Simulation summary

* MoBa3O6 (space group R-3): HSE06 volume 18.2 Å³ per atom
* Mo2GeSi3 (space group C2): MACE-MPA-0 (machine-learned potential) formation energy -0.35 eV per atom
* SnW2S3Se3 (space group Cm), -0.8% (001) biaxial strain: PET-OMat-S+D3(BJ) (machine-learned potential) lowest optical phonon at the zone centre (negative if imaginary) 59.28 cm⁻¹
* MoN2 (space group P63/mmc): LDA calculated smallest direct gap 1.370 eV
* CoIr3 (space group Pm-3m), constrained to the Ir3Rh lattice: LDA density of states within about 0.2 eV of the Fermi level 1.558 states/eV per atom, largest spin moment on one atom 0.000 μB
* CdBi2Te2Se2 (space group C2): LDA shear modulus (Hill average) 14.78 GPa, Young's modulus (Hill average) 39.30 GPa, Poisson's ratio (Hill average) 0.330, longitudinal speed of sound in a polycrystal 2.782 km/s, transverse speed of sound in a polycrystal 1.402 km/s, elastic Debye temperature 151.0 K
* CoLi3O4 (space group Cmmm): OFR2 (remark: not the ground state) formation energy -1.59 eV per atom
* CoSrO6Br (space group P312), uniaxially strained by +1% along [0001], zero transverse strain: DD-RSH-CAM calculated band gap 4.66 eV
* CuYP2 (space group I-4m2): r2SCAN-L volume 17.7 Å³ per atom; vs measured: CuYP2 (Cmme): volume = 17.13 Å³/atom (diffraction)
* CuAu-type copper indium sulfide: OFR2 volume 20.9 Å³ per atom; vs measured: CuInS2 (I-42d): volume = 21.20 Å³/atom (diffraction)
* Al3NiCo2 (space group P4/mmm): HSE06 (remark: without LO-TO splitting) highest zone-center phonon 416 cm⁻¹
* TiRhCu2 (space group P4/mmm): r2SCAN volume 13.1 Å³ per atom
* CsCl-type FeCo, -2% (111) biaxial strain: HSE06 magnetic moment 2.48 μB per atom; vs measured: unstrained Fe0.5Co0.5 (Pm-3m): saturation moment per atom = 2.42 μB (magnetization)
* W2Ag (space group Fmmm): r2SCAN-L formation energy 0.46 eV per atom
* Bi2BaO4 (space group C2/m), under 1.5 GPa: rVV10 volume 18.7 Å³ per atom
* CuAgBa2As2 (space group P-6m2): PBEsol elastic constant C33 74.46 GPa, elastic constant C44 32.06 GPa, Poisson's ratio (Hill average) 0.251, longitudinal speed of sound in a polycrystal 3.934 km/s, transverse speed of sound in a polycrystal 2.267 km/s, elastic Debye temperature 254.5 K
* Ga2CuRh3 (space group P-3m1): r2SCAN density 10.73 g/cm³, mean distance to the nearest neighbour 2.550 Å, lattice constant a 4.205 Å, lattice constant c 5.174 Å, mean distance from the Cu site to its 14 nearest neighbours 2.736 Å
* Al8LaZn3 (space group P3m1): r2SCAN+SOC volume 18.8 Å³ per atom
* Pb3MgS2Se2 (space group R3m): LDA (remark: doubtful: the gap is so narrow that the bands may be inverted) hole mass (harmonic mean over directions) 0.161 m_e
* GaAgSc (space group Imm2): PBEsol bulk modulus 96 GPa
* InLuSe2 (space group R3m): HSE06 volume 27.9 Å³ per atom
* Ba2Cu2STeSe (space group Cm), +2% biaxial strain in the (001) plane, other dimensions held: HSE06 lowest optical phonon at the zone centre (negative if imaginary) 45.05 cm⁻¹
* SnGe2N4 (space group Imma), +1% biaxial strain in the (010) plane: HSE06 calculated band gap 1.97 eV
* BaCaPCl (space group R3m): PBEsol elastic constant C13 21.90 GPa, elastic constant C33 47.21 GPa, elastic constant C44 16.11 GPa, Poisson's ratio (Hill average) 0.288, longitudinal speed of sound in a polycrystal 4.003 km/s, transverse speed of sound in a polycrystal 2.184 km/s
* BiIr2Hf2Sb (space group P-4m2): PBEsol bulk modulus 160 GPa
* CuLa2 (space group I4/mcm): vdW-DF-cx (remark: doubtful: it relaxed to a cell whose proportions differ from the given one's by over 8%) volume 26.6 Å³ per atom
* Al6Ga2Mn (space group P-62m): MACE-MPA-0 (machine-learned potential) volume 15.4 Å³ per atom
* Cs2TeI4 (space group I4/mmm): r2SCAN+D4 formation energy -1.28 eV per atom
* AlIn2Sc (space group P4/mmm): PET-OMAD-S (machine-learned potential) volume 20.3 Å³ per atom
* cassiterite (tin dioxide), uniaxially strained by +3.6% along [001], zero transverse strain: r2SCAN calculated smallest direct gap 1.221 eV; vs measured: SnO2 (P42/mnm): band gap = 3.6 eV (n-type)
* AgAcOS (space group P4/nmm): HSE06 volume 20.1 Å³ per atom
* Ga4SrO7 (space group C2/c), -0.75% [010] uniaxial strain: r2SCAN lattice constant a 13.53 Å, lattice constant b 9.145 Å, lattice constant c 5.720 Å, density 4.669 g/cm³, mean distance to the nearest neighbour 1.876 Å, shortest distance from Ga to its first shell of neighbours 1.796 Å; vs measured: Ga4SrO7 (C2/c): a = 13.462, b = 9.22, c = 5.708 Å (powder XRD, on the paper's own axes)